First-principles data

* CaCdBr2 [R-3m, rhombohedral]: DFT-LDA cell volume per atom 35.2 Å^3/atom
* NbCo2Ni [P4/mmm]: r2SCAN+rVV10 cell volume per atom 11.8 Å^3/atom
* Sr3CdIn2 [P4/mmm, tetragonal]: PET-OMat-S (machine-learned potential) formation energy -0.41 eV atom⁻¹
* Ba2TiPdO6 [Fm-3m, cubic]: r²SCAN (remark: doubtful) electron band mass 0.36 m0
* tetragonal rutile stannic oxide, +2% biaxial strain parallel to (100): rigid-ion Morse (force field) cell volume per atom 12.2 Å^3/atom; vs experiment: unstrained SnO2 (P42/mnm): volume = 11.92 Å³/atom (diffraction)
* Mg3YPd4 [P4/mmm, tetragonal]: HSE (remark: doubtful: it includes the strain energy of another functional's geometry) formation energy -0.89 eV atom⁻¹
* In2Ga2S5Se [C2, monoclinic]: M06 calculated VBM–CBM gap 1.43 eV
* MgZnO2 [Pmmn], -1.5% biaxial strain in the (100) plane: PET-OMat-S (machine-learned potential) E_strained − E_unstrained 4.606 meV/atom, average in-plane normal stress (+ tensile, − compressive) -4.999 GPa
* CdAlAsSe [R3m, rhombohedral]: MS2 calculated E_g^dir 1.573 eV
* hexagonal cesium magnesium trichloride: HSE volumetric mass density 2.985 g/cc, mean nearest-neighbour distance 2.739 Å, a-axis lattice constant 7.386 Å, c lattice constant 6.207 Å, mean distance d_avg of the 2 nearest atoms from the Cl site 2.499 Å; vs experiment: density = 3.09 g/cm³ (hexagonal, CsNiCl3 type, single crystal, X-ray density), a = 7.269, c = 6.187 Å
* InGaAsSb [P4mm]: r²SCAN a-axis lattice constant 3.862 Å, c lattice constant 6.969 Å, volumetric mass density 6.090 g/cc, mean nearest-neighbour distance 2.657 Å, shortest bond length from Ga to its first coordination sphere 2.717 Å, distance from gallium to the furthest atom in its first coordination sphere 2.772 Å
* ZrSi2-type hafnium digermanide, uniaxially strained by +2% along [001]: r2SCAN+SOC electronic DOS in a window of about ±0.2 eV centered on the Fermi energy 0.250 states/eV per atom
* Zn2SnSiSbP3 [P1]: GGA-PBEsol formation energy -0.15 eV atom⁻¹
* CsRbYInO4 [P2/m]: SevenNet-0 (machine-learned potential) formation energy -2.06 eV atom⁻¹
* Ti2CAs [R3m, rhombohedral]: GGA-PBEsol stiffness matrix element C13 131.3 GPa, stiffness matrix element C33 302.3 GPa, stiffness matrix element C44 133.6 GPa, direction-averaged ω_p 4.654 eV, in-plane Drude plasma frequency 4.412 eV, ω_p ∥ c 5.106 eV
* NbWSSe3 [P3m1, trigonal]: DFT-LDA electronic DOS in a window of about ±0.2 eV centered on the Fermi energy 0.511 states/eV per atom